According to PBE0, Sr2YbNbO6 (P21/c) has an electronic permittivity of 4.03.
According to HSE06, Ca4GdO(BO3)3 (calcium gadolinium oxoborate) (Cm) (at the r2SCAN+D4 geometry) (remark: on the structure from r²SCAN+D4) has an electronic permittivity of 2.92.
According to r2SCAN, eulytite (bismuth orthosilicate) has an electronic permittivity of 3.93.
According to HSEsol, lawrencite (iron dichloride) (R-3m) has an electronic permittivity of 3.19.
According to r2SCAN+rVV10, LiI (Fm-3m) has an electronic permittivity of 3.87. Experimentally, LiI (Fm-3m) has an electronic permittivity of 3.8.
According to HSE06, indium monoantimonide-I has an electronic permittivity of 14.5. When it is measured, the electronic permittivity is 15.6 (300 K).
At the r2SCANh level, rock-salt silver monochloride (Fm-3m) shows an electronic permittivity of 4.22. In experiments on it, the electronic permittivity is 4 (NaCl type, infrared reflectivity oscillator fit).
According to r2SCAN, chalcopyrite-type zinc silicon diphosphide has an electronic permittivity of 9.49. In experiments on ZnSiP2 (I-42d), the electronic permittivity is 9.26 (in the basal plane, 300 K, infrared reflectivity).
At the r2SCANh level, BaSm2ZnO5 (Pnma) shows an electronic permittivity of 4.12.
At the r2SCAN with independent particles and HSE06's gap level, barite-type strontium sulphate (r²SCAN-relaxed geometry) shows an electronic permittivity of 2.73.
According to PBEsol, cubic SrF2 (Fm-3m) has an electronic permittivity of 2.29. When it is measured, the electronic permittivity is 2.08 (fluorite).
At the r2SCAN level, Ca1 O11 Ta4 (P6322) shows an electronic permittivity of 4.74.
According to r2SCAN, CaGa2O4 (monocalcium gallate) (Pna21) has an electronic permittivity of 3.29.
At the PBEsol level, rock-salt lithium bromide shows an electronic permittivity of 3.56. In experiments on it, the electronic permittivity is 3.16 (NaCl structure, 290 K).
According to LDA, γ-copper monoiodide has an electronic permittivity of 6.80. As measured, it has an electronic permittivity of 5.5 (optical dielectric constant).
According to LDA, Ni3(BO3)2 (Pnnm) has an electronic permittivity of 10.0.
At the r2SCAN level, chalcopyrite zinc silicon diarsenide (I-42d) (at the r2SCAN+rVV10 geometry) shows an electronic permittivity of 11.0. Measurements on it find an electronic permittivity of 10.308 (in the basal plane).
According to PBE+D3, Ba2TiGe2O8 (Cmm2) has an electronic permittivity of 3.50.
At the r2SCAN+U with independent particles and G0W0's gap level, perovskite rubidium trifluoromanganate (Pm-3m) (r2SCAN+U relaxed structure) shows an electronic permittivity of 2.19. In experiments on it, the electronic permittivity is 2.1 (300 K, infrared reflectivity).
At the r2SCAN+rVV10 with independent particles and r2SCAN+rVV10's gap level, chalcopyrite ZnSnAs2 (I-42d) (on the r2SCAN+rVV10 structure) shows an electronic permittivity of 14.1. Experimentally, it has an electronic permittivity of 13 (in the basal plane).
According to revPBE+D3, wurtzite ZnS (P63mc) has an electronic permittivity of 5.74. Experimentally, ZnS (phase not stated) has an electronic permittivity of 5.1 (from n squared).
At the PBEsol level, eskolaite (chromium sesquioxide) shows an electronic permittivity of 11.6. Experiment gives it an electronic permittivity of 6.5 (from n squared).
At the HSE06 level, zircon-type ZrSiO4 (r²SCAN-relaxed geometry) (remark: on the structure from r²SCAN) shows an electronic permittivity of 3.69. In the lab, it shows an electronic permittivity of 3.84 (zircon, above 10^12 Hz).
According to HSE06+D3, Ba1 Ho2 O5 Zn1 (Pnma) has an electronic permittivity of 3.99.
According to HSE06+D3, rock-salt NaF (Fm-3m) has an electronic permittivity of 1.78. In experiments on it, the electronic permittivity is 1.74 (NaCl structure, square of refractive index).
According to r2SCAN+rVV10 with independent particles and HSE06's gap, orthorhombic copper metagermanate (at the r2SCAN+rVV10 geometry) has an electronic permittivity of 3.58. In experiments on it, the electronic permittivity is 3.5 (along x).
At the B3LYP level, aragonite (calcium carbonate) shows an electronic permittivity of 2.62. As measured, CaCO3 (R-3c) has an electronic permittivity of 2.63 (in the basal plane, infrared reflectance).
According to revPBE+D3, 3C-SiC (F-43m) has an electronic permittivity of 6.91. In the lab, it shows an electronic permittivity of 6.52.
At the PBE+D3 level, Bi1 Sb1 Se2 Te1 (R3m) shows an electronic permittivity of 31.3. In experiments on Bi1 Sb1 Se2 Te1 (alloy, R-3m), the electronic permittivity is 35 (in the basal plane, infrared reflectance and interference fringes).
At the PBEsol level, orthorhombic gadolinium scandium oxide shows an electronic permittivity of 5.06.
According to LDA, pyromorphite (lead chloride phosphate) has an electronic permittivity of 4.58.
According to r2SCAN, rock-salt NaCl (at the r2SCAN+rVV10 geometry) has an electronic permittivity of 2.43. As measured, NaCl (Fm-3m) has an electronic permittivity of 2.25 (NaCl structure, square of refractive index).